Simulation summary

compound & space group & theory & result & measured \\
\hline
C$_{14}$H$_{21}$N$_3$OS & #2 & r2SCAN+rVV10 & valence-band hole effective mass at an angle of 19° to the reciprocal axis a* 5.3 mₑ; hole effective mass at 16° from the b axis 7.9 mₑ & - \\
AlNiRh$_2$ & #123 & r2SCAN meta-GGA & largest on-site spin moment (sphere-integrated) 1.00 μB & - \\
C14 Laves phase Ru$_2$Zr & - & r2SCAN meta-GGA & cell volume per atom 16.4 Å³/atom & volume = 16.23 Å³/atom (diffraction) \\
Pr3Zn11 & Immm & r2SCAN meta-GGA & cell volume per atom 18.7 Å³/atom & - \\
Co$_3$O$_8$Sr$_2$ & #2 & r2SCAN+U & hole mass 5° off [011] 2.2 mₑ; hole mass 4° off [01$\bar{1}$] 4.4 mₑ; valence-band hole effective mass at an angle of 5° to the reciprocal axis a* 7.3 mₑ & - \\
Ga$_7$InMg$_3$ & #63 & r2SCAN meta-GGA & PDOS(E$_F$) of indium 5s orbitals per eV per atom of In 0.10; PDOS(E$_F$) of indium 5p orbitals per eV per atom of In 0.37; PDOS(E$_F$) of gallium 4s orbitals per eV per atom of Ga 0.073; PDOS(E$_F$) of gallium 4p orbitals per eV per atom of Ga 0.25 & - \\
AgF$_6$InK & #5 & r2SCAN meta-GGA & mean Ag spin moment together with the spin it induces in its surroundings 1 μB & - \\
Ag4S2F & Cmcm & r2SCAN meta-GGA & closest Ag–S contact distance 2.48 angstrom; closest Ag–F contact distance 2.51 angstrom & - \\
Al$_3$Ca$_{10}$O$_{50}$Si$_{10}$Ta$_3$Ti$_4$ & #2 & r2SCAN shifted to the HSE06 gap & static refractive index n(0) 1.85; electronic part of the relative permittivity (ε$_{el}$) 3.43; index of refraction at 589 nm 1.88; long-wavelength birefringence 0.106; Δn at 589 nm 0.120; constringence 36 & - \\
BaF$_8$Ni$_2$ & #5 & HSE06 hybrid DFT & calculated E$_g$ 2.89 eV & - \\
F$_{12}$H$_3$O$_2$Pd$_2$ & #2 & r2SCAN+rVV10 & cell volume per atom 11.4 Å³/atom & - \\
Co$_2$Se & #63 & HSE06 hybrid DFT & calculated E$_g$ 0.00 eV & - \\
AsMoO$_6$Rb & #70 & r2SCAN meta-GGA & formation energy -1.88 eV per atom & - \\
GeS$_2$Sc$_6$Te$_3$ & #12 & r2SCAN meta-GGA & S quadrupolar coupling constant C$_Q$ (absolute value) 1.12 MHz; highest ν$_{NQR}$(S) 0.564 MHz & - \\
BaCaPt & #129 & r2SCAN meta-GGA & elastic constant C$_{11}$ 54.3 GPa; elastic constant C$_{12}$ 21.8 GPa; elastic constant C$_{13}$ 32.2 GPa; elastic constant C$_{33}$ 44.7 GPa; elastic constant C$_{44}$ 9.6 GPa; elastic constant C$_{66}$ 20.1 GPa & - \\
CaS$_2$ & #140 & r2SCAN meta-GGA & cell volume per atom 21.0 Å³/atom & - \\
HfRh$_5$Ta$_2$ & #55 & r2SCAN meta-GGA & ρλ along the worst axis 27.0 ×10⁻¹⁶ Ω m² & - \\
Au$_2$BaGaGe & #129 & r2SCAN meta-GGA & density ρ 9.78 g/cm^3 & - \\
L10 NiPd & - & r2SCAN meta-GGA & density ρ 10.6 g/cm^3 & - \\
Br$_6$IrNaRb & #149 & HSE06 hybrid DFT & calculated E$_g$ 1.15 eV & - \\
MnPd5Zn2 & I4/mmm & r2SCAN meta-GGA & cell volume per atom 14.4 Å³/atom & - \\
I$_4$KY & #12 & r2SCAN+rVV10 shifted to the HSE06 gap & photon energy at which the direct absorption coefficient reaches 1 μm⁻¹ 3.88 eV; calculated absorption onset relative to the band gap 0.75 eV; photon energy at which the direct absorption coefficient reaches 10 μm⁻¹ 4.41 eV; absorption coefficient at 589 nm from direct transitions 0.00 per μm; ideal solar cell efficiency for a 0.5 μm thick absorber with direct absorption only 1.2 % & - \\
FeGeAsO & P4/nmm & HSE06 hybrid DFT & calculated E$_g$ 0.00 eV & - \\
O$_3$SrTe & #5 & r2SCAN meta-GGA & avg. Bader vol. (Sr) 17.2 Å3; avg. Bader vol. (Te) 22.5 Å3; avg. Bader vol. (O) 16.8 Å3 & - \\
Ag$_2$BaGeSe$_4$ & #23 & r2SCAN+rVV10 & effective hole mass parallel to a 0.32 mₑ; hole effective mass along [010] 0.32 mₑ; effective mass of holes in the c direction 0.61 mₑ & - \\
Cu$_6$Sn$_5$Y$_3$ & #71 & r2SCAN meta-GGA & bulk modulus 94 GPa & - \\
FeO$_6$S$_2$ & #2 & r2SCAN+U & mean Fe spin moment together with the spin it induces in its surroundings 4 μB & - \\
Cs2TmLuS4 & P-3m1 & r2SCAN+rVV10 & m$_e$* (∥ ab) 0.44 mₑ; electron mass parallel to the c-axis 0.53 mₑ & - \\
CaMg$_2$Sn$_2$Zn$_2$ & #166 & r2SCAN meta-GGA & electric field gradient V$_{zz}$ at Sn -3.84 ×10²¹ V/m²; asymmetry parameter of the electric field gradient at Sn 0.00 & - \\
Mn$_2$Na$_3$Te$_4$ & #15 & r2SCAN+rVV10 & net magnetization 0.00 μ_B/atom & - \\
half-Heusler NiSnTi & - & r2SCAN meta-GGA & calculated minimum direct band gap with spin-orbit coupling 1.35 eV & - \\
ZnMn3O7 & R-3 & r2SCAN+U & mean Mn spin moment together with the spin it induces in its surroundings 3 μB & - \\